{"formula": "cesium potassium iridium hydride (Cs₂KIrH₆)", "sg": "#225", "case": "(110) surface, 9.3 Å film", "xc": "PET-MAD-S 1.6 (machine-learned potential)", "surface energy [J/m²]": 0.4}
{"formula": "Co2Pt2NiAl", "sg": "C2/m", "case": "(010) surface, 3.7 Å film", "xc": "HSE06", "remark": "doubtful: the cells may be in different spin or electronic states, so their differences needn't come from the stated change", "work function [eV]": 4.7}
{"formula": "KPF₆(112̄0) surface", "sg": "#148", "case": "11.0 Å film", "xc": "r2SCAN", "electron affinity [eV]": 1.1}
{"formula": "SbTe", "sg": "#164", "case": "Co-for-Sb substitution (site 1 of 3), 1 in 18", "xc": "rev-vdW-DF2", "remark": "doubtful", "net spin moment of the cell [μB]": 0.223, "largest spin moment on one atom [μB]": 0.156}
{"formula": "cobalt silicide (CoSi)", "sg": "#62", "case": "(100) surface, 7.9 Å film", "xc": "HSE06", "remark": "doubtful: it includes the strain energy of another functional's geometry", "surface energy [J/m²]": 2.3}
{"formula": "wolframite-type InVO4", "sg": "P2/c", "case": "Pb substituting for In, 1 in 4", "xc": "TM", "theoretical widest gap near the Fermi level [eV]": 0.924, "theoretical gap between filled and empty levels [eV]": 0.000}
{"formula": "CrGeO₄(110) surface", "sg": "#109", "case": "6.6 Å film", "xc": "HSE06", "remark": "doubtful: the run may have ended in a false, metastable or unconverged electronic or spin state", "work function [eV]": 7.8}
{"formula": "Hf4NbC2N3", "sg": "Cm", "case": "neutral Hf vacancy (site 2 of 4), 30-atom cell, from the pure elements", "xc": "PET-OMAD-S (machine-learned potential)", "defect formation energy [eV]": 4.3}
{"formula": "Rb₂PoCl₆(101) surface", "sg": "#87", "case": "17.9 Å film", "xc": "LDA", "remark": "doubtful: it includes the strain energy of another functional's geometry", "surface energy [J/m²]": 0.1}
{"formula": "SnC2N2S2", "sg": "P-1", "xc": "HSE06", "theoretical widest gap near the Fermi level [eV]": 3.178, "theoretical gap between filled and empty levels [eV]": 3.178, "measured": "optical gap = 3.37 eV (powder, diffuse reflectance)"}
{"formula": "Y-Ru-Al compound YRuAl₁₁", "sg": "#2", "case": "neutral Al vacancy defect (next to 9 Al, 1 Ru and 2 Y), 26-atom cell", "xc": "PBEsol", "density of states within about 0.4 eV of the Fermi level [states/eV per atom]": 0.403}
{"formula": "TeSeO₄", "sg": "#46", "xc": "r2SCAN", "mean electron mass [electron masses]": 0.51}
{"formula": "Zr2VN2", "sg": "C2/m", "xc": "LDA", "remark": "doubtful: it includes the strain energy of another functional's geometry", "energy of formation [eV per atom]": -1.7}
{"formula": "zinc telluride (ZnTe)", "sg": "#164", "case": "neutral Zn on the Te site, 36-atom cell, Zn-rich", "xc": "PBEsol+D3(BJ)", "remark": "doubtful: it includes the strain energy of another functional's geometry", "defect formation energy [eV]": 4.1}
{"formula": "hafnium zirconium tin sulfide (Hf₂Zr₂SnS₁₀)", "sg": "#12", "xc": "HISS", "theoretical band gap [eV]": 1.8}
{"formula": "ordered Ta₂.₅Nb₀.₅S₄", "sg": "#6", "xc": "PET-MAD-S 1.6 (machine-learned potential)", "shear modulus (Hill average) [GPa]": 62.37, "Young's modulus (Hill average) [GPa]": 153.1, "highest zone-centre vibration of the computed cell [cm⁻¹]": 401.9, "energy of mixing from Nb3S4 and Ta3S4 in the P63/m structure [meV/atom]": -0.706, "Poisson's ratio (Hill average)": 0.227, "longitudinal speed of sound in a polycrystal [km/s]": 4.772}
{"formula": "GaAlPAs", "sg": "Pmm2", "case": "Zn substituting for Al, 1 in 8", "xc": "r2SCAN", "remark": "doubtful", "substitution energy [eV]": 1.4}
{"formula": "Ca3Pd7Ag2", "sg": "C2/m", "case": "neutral Ag vacancy, 36-atom cell", "xc": "r2SCAN+SOC", "density of states within about 0.4 eV of the Fermi level [states/eV per atom]": 0.441}
{"formula": "Ba-In-Ga compound BaIn₂Ga", "sg": "#38", "case": "(010) surface, 12.6 Å film", "xc": "PBEsol", "theoretical band gap [eV]": 0.0}
{"formula": "platinum palladium arsenide (PtPd₈As₂)", "sg": "#12", "xc": "r2SCAN+SOC", "density of states within about 0.4 eV of the Fermi level [states/eV per atom]": 0.627}
{"formula": "La-Ir-Ga compound La₅IrGa₂", "sg": "#55", "case": "(100) surface, 15.8 Å film", "xc": "r2SCAN", "surface energy [J/m²]": 0.7}
{"formula": "hafnium niobium nitride (HfNbN)", "sg": "#129", "xc": "PBEsol", "volume [Å³ per atom]": 14}
{"formula": "SrIrBN(100) surface", "sg": "#129", "case": "9.4 Å film", "xc": "optB88-vdW", "remark": "doubtful: it includes the strain energy of another functional's geometry", "surface energy [J/m²]": 1.8}
{"formula": "titanium tin platinum selenide (TiSnPt₂Se₈)", "sg": "#2", "case": "Sb-for-Pt substitution, 1 in 4", "xc": "r2SCAN+rVV10", "density of states within about 0.4 eV of the Fermi level [states/eV per atom]": 0.249}